formula  symmetry  method  V/N [Å³ per atom]  lab value
Rb4RhO4  C2/m  MACE-MPA-0 (machine-learned potential)  22.4  -
ordered Pd5Zn0.75Cd0.25  I4/mmm  MACE-MPA-0 (machine-learned potential)  15.4  -
beta-tellurium(VI) oxide  -  r²SCAN  11.5  volume 11.27 Å³/atom (diffraction)
HfCr3C2N2  P-1  HSEsol  8.9  -
TaNbSnO6  Cm  r²SCAN  14.8  -
MgPbP2  I-42d  PET-OMat-S+D3(BJ) (machine-learned potential)  26.1  -
SrPtAuAl5  Imm2  GGA-PBEsol  19.0  -
trilithium tantalate  Pmn21  r²SCAN  11.1  Li3TaO4 (C2/c): volume 9.43 Å³/atom (293 K, diffraction)